Ti2TaNbCu8 (space group #12), +2% biaxial strain in the (010) plane by DFT (r2SCAN) => lowest optical phonon at the zone centre (negative if imaginary) 79.73 cm⁻¹
Ba2CoAgC (space group #123) by hybrid DFT (HSE06) (remark: without LO-TO splitting) => highest zone-center phonon frequency 591 cm⁻¹
ordered TiS1.25Te0.75 (space group #156), on the lattice of Sn4S5Te3 by r2SCAN+D3(BJ) (remark: without LO-TO splitting) => highest zone-center phonon frequency 308 cm⁻¹
CsPbCl3 (space group R-3c) by DFT-PBEsol => volume 35 Å³ per atom [lab value: CsPbCl3 (Pm-3m): volume = 35.22 Å³/atom (diffraction)]
nickel perrhenate (space group #164), +2% biaxial strain in the (0001) plane by DFT-PBEsol => net magnetic moment 0.2 μB per atom
CuAlSn2O6 (space group #146) by OFR2 => volume 11 Å³ per atom
Ti2N2O (space group I4/mmm), on the lattice of Hf2N2O by DFT-PBEsol (remark: doubtful) => mean electronic relative permittivity 9.735, long-wavelength refractive index (mean over directions) 3.120
Mg2SnGeAs2P2 (space group #5) by hybrid DFT (HSE06) => calculated band gap 1.9 eV